DFT results

Formula; Space group; Method; Volume [Å³ per atom]; expt.
ZnGa2Te2Se2; P1; r²SCAN+rVV10; 26.9; -
disodium metasilicate; Cmc21, #36; r2SCAN; 12.7; volume = 12.58 Å³/atom (diffraction)
Cu2InGaSe4; I-4, #82; r2SCAN; 23.2; -
ThCr2Si2-type LaPd2As2; -; r2SCAN; 19.6; -
In3CrO6; R-3, #148; r²SCAN+U; 12.2; -
lithium hexafluorophosphate; R-3, #148; r2SCAN; 10.7; -
Cu2CdSiTe2Se2; Fmm2, #42; r²SCAN+rVV10; 24.8; -
C8H4N4O2Pb; C2221, #20; r²SCAN+rVV10; 11.5; volume = 12.18 Å³/atom (296 K, diffraction)
CrGeON; Pmc21, #26; r2SCAN; 12.0; -
LTON; I212121, #24; r2SCAN; 12.3; -
FeVF6; R-3, #148; r²SCAN+U; 12.5; -
SrTaAsO6; P312, #149; r2SCAN; 13.5; -
Sr2GaGeN; P21/m, #11; r2SCAN; 23.4; -
MgPSeS2; C2/m, #12; r²SCAN+rVV10; 22.1; -
Zn4O3S; I-42m, #121; r2SCAN; 13.4; -
CaSeO4·2H2O; C2/c, #15; r²SCAN+rVV10; 10.7; -
Mg2ZnO3; Cc; r2SCAN; 11.8; -
Ba2BN2F; Pnma, #62; r2SCAN; 19.5; -
wurtz-stannite Li2CdGeO4; -; r2SCAN; 11.6; volume = 11.65 Å³/atom (diffraction)
CdSbS2Br; C2/m, #12; r2SCAN; 25.3; volume = 24.56 Å³/atom (293 K, diffraction)
LiBaBO3; P21/c, #14; r2SCAN; 12.6; volume = 12.51 Å³/atom (diffraction)
CaAgAsO4; Cmcm; r2SCAN; 13.9; -
chromous iodide; C2/m, #12; r²SCAN+U+rVV10; 33.8; CrI2 (Cmc21): volume = 33.43 Å³/atom (diffraction)
Y4Zr3O12; P-1, #2; r2SCAN; 13.3; -
LiSr2NH2; Pnma, #62; r2SCAN; 16.8; -
Sr2P2Se6; P21/c, #14; r²SCAN+rVV10; 26.7; volume = 26.68 Å³/atom (diffraction)
Hg2Ge2As3P; C2; r²SCAN+rVV10; 24.3; -
Cu2InAlSe3S; P1, #1; r2SCAN; 22.2; -
Cr8O21; P-1, #2; r²SCAN+U; 14.0; -
ordered W0.5Mo0.5Se2; Cmm2, #35; r²SCAN+rVV10; 21.0; -
AlWO4; P21/c; r²SCAN+U; 10.1; AlWO4 (C2/m): volume = 9.78 Å³/atom (diffraction)
Cs4CaNi3F12; R-3m; r²SCAN+U; 16.8; -